Calculated properties

1. CsKTe in F-43m: r²SCAN+D4 volume 53.2 Å³/atom
2. Ti3SrBa2O9 in Pm, +2.4% biaxial strain in the (001) plane: MACE-MPA-0+D3(BJ) (machine-learned potential) volume 13.0 Å³/atom
3. hexagonal InGaO3 in P63/mmc: GGA-PBE volume 12.1 Å³/atom [experimental value: volume 11.42 Å³/atom (diffraction)]
4. fcc gold: rSCAN volume 17.7 Å³/atom [experimental value: volume 16.88 Å³/atom (293 K, diffraction)]